Calculated properties

ordered Mg0.25Cd0.75S0.75Te0.25 (P3m1, No. 156) | PET-OMat-S (machine-learned potential) | volume: 27.7 Å³ per atom
Ru2RhNi2Ga5 (R-3m, No. 166), +1% uniaxial strain along [0001] | PBEsol | volume: 12.9 Å³ per atom
Si2GeC3 (Cm, No. 8), Cm order with 50% unlike pairs | r2SCAN | volume: 10.8 Å³ per atom
Y3ScO6 (R-3, No. 148), at 4 GPa | PBEsol | volume: 13.5 Å³ per atom
CoPd2IrGe8 (C2, No. 5), at 6 GPa | LDA | volume: 15.3 Å³ per atom
MoPt3 (Pm-3m, No. 221), +1.5% biaxial strain in the (001) plane | PBEsol | volume: 15.3 Å³ per atom
H8N2ClF (F-43m, No. 216) | r2SCAN | volume: 7.7 Å³ per atom
Hf4BP3 (Pm-3m, No. 221), at 4.5 GPa | PBEsol | volume: 16.1 Å³ per atom
rhombohedral LaCuO3, +1% biaxial strain in the (0001) plane | r2SCAN | volume: 11.6 Å³ per atom; vs measured: unstrained LaCuO3 (R-3c): volume 11.54 Å³/atom (diffraction)
wolframite-type MgWO4 (P2/c, No. 13), +0.5% biaxial strain in the (001) plane | SevenNet-0 (machine-learned potential) | volume: 11.6 Å³ per atom; vs measured: unstrained MgWO4 (P2/c): volume 10.98 Å³/atom (diffraction)
ordered CdS0.5Te0.5 (Amm2, No. 38) | r²SCAN+rVV10 | volume: 26.0 Å³ per atom
UCoAl4 (P-62m), +2% uniaxial strain along [0001] | r2SCAN (remark: doubtful) | volume: 16.6 Å³ per atom; vs measured: unstrained UCoAl4 (P-62m): volume 16.61 Å³/atom (293 K, diffraction)
Sc4BSb2 (I4/mmm, No. 139) | WC | volume: 21.2 Å³ per atom
zinc blende ZnS (F-43m, No. 216) | Stillinger-Weber (force field) | volume: 19.7 Å³ per atom; vs measured: volume 19.84 Å³/atom (diffraction)
HfTi3O8 (Immm), +1.6% uniaxial strain along [100] | r²SCAN+D3(BJ)-ATM | volume: 10.9 Å³ per atom
Lu4CO3 (Cmmm, No. 65) | PBEsol | volume: 13.0 Å³ per atom